## hawleyite (cadmium(II) sulfide), +1.2% (001) biaxial strain
PET-OMAD-S (machine-learned potential) results
volume: 24.9 Å³/atom
experimental value: unstrained CdS (F-43m): volume 24.81 Å³/atom (diffraction)

## ordered Ta0.5Nb0.5C in #164
DFT-LDA results
volume: 11.3 Å³/atom